Calculated properties

crystal, symmetry, case, method, mean atomic volume [Å³/atom], lab value
MgTi2O4, Fd-3m, -, GFN1-xTB (tight binding), 9, -
In4GaP2As3, #160, -, GGA-PBE, 28, -
AlTaO4, Pbcn, +1.6% biaxial strain in the (010) plane, GGA-PBEsol, 10, unstrained AlTaO4 (Pbcn): volume = 10.06 Å³/atom (diffraction)
CO2, #5, -, DFT-LDA, 9, "CO2 (Pa-3): volume = 14.82 Å³/atom (150 K, diffraction)"
HfTiS4, P-4m2, -, GGA-PBE, 19, -
ordered Ge0.25Sn0.75C, #160, at 15 GPa, GGA-PBEsol, 13, -
Ti2Mo2C3Si, #194, -2.4% biaxial strain in the (0001) plane, GGA-PBE, 11, -
FeNi3, #123, -, EAM (force field), 11, FeNi3 (Pm-3m): volume = 11.14 Å³/atom (diffraction)
CsCoHfO4, #44, -, PBE+U, 21, -
Al2InGaS6, #146, at 6 GPa, r2SCAN+rVV10, 18, -
HfTiSn3S5Se5, #156, -, PBE+D3(BJ), 23, -
NaCl-type KH, -, -, r2SCAN meta-GGA, 23, volume = 23.15 Å³/atom (diffraction)
Ru2P, #62, -1% biaxial strain in the (001) plane, SevenNet-l3i5 (machine-learned potential), 13, unstrained Ru2P (Pnma): volume = 13.09 Å³/atom (diffraction)
HfGeO4, #119, -, rSCAN, 12, HfGeO4 (I41/a): volume = 10.34 Å³/atom (diffraction)
Ga3PAs2, P3m1, P3m1 order with 17% unlike pairs, revPBE, 23, -
ZnSiN2, #156, -, MACE-MPA-0 (machine-learned potential), 11, -